Calculations on MnF₃ (#62) with r²SCAN+U yield a site magnetic moment (max.) of 3.30 μB, a magnetic polarization J of 0.89 T and an energy change from FM to the most stable non-FM ordering of 7 meV per magnetic atom. In experiments on MnF3 (monoclinic, C2/c), the ordered moment is 4 μB (for Mn, 4.2 K). With r²SCAN+U, we obtain for FeO (#71) (remark: the magnetic order is undecided) a site magnetic moment (max.) of 3.45 μB and a magnetic polarization J of 0.00 T. As measured, FeO (Fm-3m) has an ordered moment of 4.03 μB (for Fe, for the composition Fe₀.₉₉O, at 8 K, by neutron diffraction, on a powder). Calculations on MnSbF₈ (#4) with r²SCAN+U+rVV10 (remark: the magnetic order is undecided) yield a site magnetic moment (max.) of 3.16 μB, a magnetic polarization J of 0.32 T and an energy change from FM to the most stable non-FM ordering of 0.0 meV per magnetic atom. Calculations on Ir₂Mn₆N (#139) with r²SCAN yield a site magnetic moment (max.) of 3.17 μB, a magnetic polarization J of 0.00 T, a spin polarization ratio at the Fermi energy (absolute value) of 0.0 % and an energy change from FM to the most stable non-FM ordering of -345 meV per magnetic atom. Calculations on MnSiF6 (P-31c) with r²SCAN+U yield a site magnetic moment (max.) of 4.31 μB, a magnetic polarization J of 0.00 T and an energy change from FM to the most stable non-FM ordering of -0.7 meV per magnetic atom. Calculations on MnVO3(SO4) (P21) with r²SCAN+rVV10 (remark: the magnetic order is undecided) yield a site magnetic moment (max.) of 3.17 μB, a magnetic polarization J of 0.00 T and an energy change from FM to the most stable non-FM ordering of -1 meV per magnetic atom. Calculations on Mn₂NiK₂S₄ (#21) with r²SCAN yield a site magnetic moment (max.) of 4.03 μB, a magnetic polarization J of 0.00 T and an energy change from FM to the most stable non-FM ordering of -4 meV per magnetic atom. With r²SCAN+rVV10, we obtain for Mo₂W₃Se₆Cl₆ (#157) a site magnetic moment (max.) of 1.82 μB and a magnetic polarization J of 0.00 T.